Simulation summary

Within r2SCAN, OsInGa2 (Pmn21) is found to have a density of 9.48 g/cm³, an energy above competing phases of 16 meV/atom and a cohesive energy of 4.26 eV/atom. Within HSE06, RbTlW₂O₈ (P3̄m1, #164) is found to have a volume of 20.1 Å³ per atom. CsCrBr₂Cl (P3₁21, #152) was studied in r2SCAN, where its largest atomic moment equals 3.60 μB, its magnetisation equals 0.32 T, its size of the spin polarisation at Fermi level equals 100 % and its lead of parallel spins over the best other order equals 114 meV per magnetic atom. Sr2PO3F3 (Cc) was studied in HSE06, where its computed least direct gap equals 7.43 eV. Within r2SCAN, HfPd (Pnma, #62) is found to have a volume of 18.5 Å³ per atom. CrSF (Pmmn, #59) was studied in r2SCAN+rVV10 (remark: the magnetic order is undecided), where its largest atomic moment equals 2.51 μB, its magnetisation equals 0.00 T and its lead of parallel spins over the best other order equals 0.0 meV per magnetic atom. Mn₂BiSb (P3̄m1, #164) (transition: Curie) was studied in r2SCAN linear response, where its Curie-Weiss temperature by linear response equals 754 K, its magnon bandwidth by linear response equals 171 meV and its spin-wave stiffness by linear response equals 675 meV Å². Within r2SCAN+rVV10, TiSBr (Pmmn, #59) is found to have a magnetic moment of 0.00 μB per atom. Within r2SCAN, FeTi3S6 (P-31c) is found to have a density of 3.70 g/cm³, an energy above competing phases of -7 meV/atom and a cohesive energy of 5.04 eV/atom. Cs₃SbSe₃ (P2₁3, #198) was studied in HSEsol, where its formation energy equals -1.08 eV per atom. KCrI₄ (R3̄, #148) was studied in PBE, where its volume equals 39.8 Å³ per atom. Within a learned potential, on a structure that the potential relaxed and DFT didn't, CsAgF₄ (cesium tetrafluoroargentate(III)) (C2/m, #12) is found to have a volume by a learned potential, on a structure that it relaxed and DFT didn't of 21.36 Å³ per atom, a formation energy by a learned potential, on a structure that it relaxed and DFT didn't of -1.720 eV per atom and an energy above rivals by a learned potential, on a structure that it relaxed and DFT didn't of 44 meV per atom. Within PBE, Li₄TeO₅ (P1̄, #2) is found to have a volume of 9.6 Å³ per atom. As measured, Li4TeO5 (P-1) has a volume of 9.12 Å³/atom (diffraction). Within r2SCAN, CdNiTe (F4̄3m, #216) is found to have a density of 8.22 g/cm³, an energy above competing phases of 249 meV/atom, a cohesive energy of 2.79 eV/atom and a states at Fermi level of 0.26 per eV per atom. RbNaSiF₆ (P4₂/mmc, #131) was studied in r2SCAN, where its volume equals 14.7 Å³ per atom. Within BEEF-vdW, Ba₂SrY₄O₉ (R3, #146) is found to have a magnetic moment of 0.00 μB per atom.